Calculated properties

phenacite (beryllium orthosilicate) by rev-vdW-DF2 -> unit-cell edge length a 12.534 Å, c 8.292 Å; vs observed: a = 12.45, c = 8.23 Å (phenakite)
CrS (C2/c) by rVV10 -> enthalpy of formation -0.5 eV/atom; vs observed: formation enthalpy = -155.6 kJ/mol (monoclinic, 298 K)
cubic caesium tin chloride, geometry: r2SCAN-rVV10 by CAM-B3LYP -> calculated VBM–CBM gap 3.6 eV; vs observed: band gap = 2.83 eV (cubic perovskite, powder, 300 K, UV-visible diffuse reflectance)
hexagonal Na3Sb (P63/mmc) by HSEsol -> enthalpy of formation -0.5 eV/atom; vs observed: formation enthalpy = -0.5687 eV/atom (298 K)
antifluorite diberyllium carbide by BLYP -> unit-cell edge length a 4.345 Å; vs observed: a = 4.34 Å (CaF2 type)
filled skutterudite EuRu4Sb12 by r2SCAN+rVV10 -> atomic volume 24 A^3/atom
orthorhombic LuFeO3 (Pnma) by rVV10 -> atomic volume 11 A^3/atom; vs observed: volume = 10.94 Å³/atom (diffraction)
akimotoite (magnesium metasilicate) (R-3, rhombohedral) by PBE+D3 -> calculated direct gap E_g^dir 6.20 eV; vs observed: MgSiO3 (enstatite, Pbca): band gap = 8.8 eV (300 K, normal-incidence specular reflectance)